NaCl-type CeO
functional: DFT-PBEsol
computed energy gap: 0.00 eV

monoclinic MoCsO₃ [#11], (110) face, 8.0 Å film
functional: PBEsol+SOC
remark: doubtful: it includes the strain energy of another functional's geometry
surface energy per unit area: 0.31 J/m²

Mg2In4AlZnSn4 [I222]
functional: r2SCAN+rVV10
DOS within ~0.4 eV of EF: 0.329 states/eV per atom
mixing energy relative to MgIn₂ZnSn₂ and MgIn₂AlSn₂ in the Ibam structure: 0.536 meV per atom

hexagonal SrHSBr [#186], (11-20) face, 7.0 Å film
functional: rev-vdW-DF2
E_vac − E_CBM: 2.41 eV

monoclinic Zn₉Hf₂Sc [#12], (100) face, 8.4 Å film
functional: DFT-PBEsol
computed energy gap: 0.00 eV

hexagonal Mo₃CsS₃ [#176], (0001) face, 8.8 Å film
functional: SCAN+rVV10
valence band maximum below the vacuum level: 4.16 eV

monoclinic Tc₂P₃ [#12], (100) face, 5.1 Å film
functional: r2SCAN+SOC
remark: doubtful: it includes the strain energy of another functional's geometry
surface energy per unit area: 1.11 J/m²

rhombohedral SnS₂ [#166], 2D sheet, 1 layer
functional: HSE12s
computed Eg^dir: 2.801 eV
experiment: bulk SnS2 (P-3m1): smallest direct gap 2.88 eV (optical measurement)

monoclinic CrCuBaTe₃ [#11]
functional: DFT (r2SCAN)
maximum spin magnetic moment on a single atom: 3.349 μ_B

monoclinic ordered Cd₀.₂₅Zn₀.₇₅S₀.₇₅Te₀.₂₅ [#8], neutral tellurium interstitial (Teᵢ), 32-atom cell, from the pure elements
functional: r2SCAN+rVV10+SOC
remark: doubtful: it includes the strain energy of another functional's geometry
formation energy: 1.94 eV

tetragonal ZrSc₂YSb₂ [#107], (100) face, 6.2 Å film
functional: DFT (LDA)
DOS within ~0.2 eV of EF: 1.196 states/eV per atom

tetragonal BaO₂ [#139], (100) face, 9.4 Å film
functional: HSE12
computed energy gap: 3.09 eV

VGaO3 [P63/mmc], (10-10) surface, 8.2 Å film
functional: DFT-PBEsol
electron work function: 4.37 eV

monoclinic TiNb₅C₆ [#12]
functional: DFT-PBEsol
remark: without LO-TO splitting
highest optical phonon frequency at Γ: 676 cm⁻¹

antiperovskite AuRb₃O, neutral oxygen vacancy (VO), 40-atom cell
functional: DFT (r2SCAN)
net spin magnetization integrated over the cell: 0.094 μ_B
maximum spin magnetic moment on a single atom: 0.003 μ_B

tetragonal Cu₂Pt₃ [#83], (110) face, 12.9 Å film
functional: MEAM (force field)
surface energy per unit area: 2.02 J/m²

monoclinic PtSnS₂Se₂ [#5], iron-on-tin substitution (FeSn), 1 in 4
functional: hybrid DFT (HSE06)
computed maximum gap around the Fermi energy: 0.778 eV
computed HOMO-LUMO gap: 0.778 eV
net spin magnetization integrated over the cell: 4 μ_B
maximum spin magnetic moment on a single atom: 3.554 μ_B

triclinic Mo₁₃V₂ [#2], (110) face, 8.3 Å film
functional: HSE12s
DOS within ~0.2 eV of EF: 0.668 states/eV per atom

orthorhombic Pd₇Fe₂ [#69], (010) face, 11.3 Å film
functional: DFT-PBEsol
net spin moment: 0.97 Bohr magnetons per atom

orthorhombic In₂NiY [#63], (001) face, 3.6 Å film
functional: DFT-PBEsol
DOS within ~0.2 eV of EF: 1.192 states/eV per atom

cubic InAu₄Sr [#216]
functional: DFT (r2SCAN)
cell length a: 8.004 angstrom

IrGeP [Pmn21], neutral Ge-on-P antisite, 24-atom cell, from the pure elements
functional: hybrid DFT (HSE06)
remark: doubtful: it includes the strain energy of another functional's geometry
formation energy: 1.28 eV

tetragonal BiAgCs₂I₂Br₄ [#139]
functional: MS2
remark: doubtful: it includes the strain energy of another functional's geometry
ΔEf: -1.16 eV/atom

monoclinic ordered MoS₁.₄Se₀.₂Te₀.₄ [#8]
functional: HSE06+D3(BJ)
electron effective mass m*: 0.65 mₑ

trigonal Au₃NiKC₆N₆ [#149], neutral nitrogen-on-carbon antisite defect (NC), 34-atom cell, from the pure elements
functional: DFT-PBEsol
formation energy: 0.16 eV

In3Ga2As3Sb2 [Imm2], (010) surface, 8.7 Å film
functional: DFT (LDA)
computed Eg^dir: 0.284 eV

orthorhombic SnIn₈Ca₂ [#65], lead-on-indium substitution (PbIn) (site 3 of 3), 1 in 24
functional: PET-OMAD-S (machine-learned potential)
substitution energy E_sub: 0.06 eV

cubic AlAgYCa [#216], (110) face, 12.8 Å film
functional: DFT (r2SCAN)
surface energy per unit area: 0.93 J/m²

Ni₅AsTe₂, 2D sheet
functional: DFT (r2SCAN)
computed HOMO-LUMO gap: 0.000 eV

monoclinic Sn₂Ag₄La₃Ge₂ [#12], (110) face, 6.5 Å film
functional: DFT-PBEsol
electron work function: 3.35 eV

CuAlSSe [Cc], (010) surface, 15.3 Å film
functional: HISS
valence band maximum below the vacuum level: 6.62 eV

tetragonal ordered MgS₀.₅Se₀.₅ [#122], (110) face, 12.3 Å film
functional: GAM
surface energy per unit area: 0.50 J/m²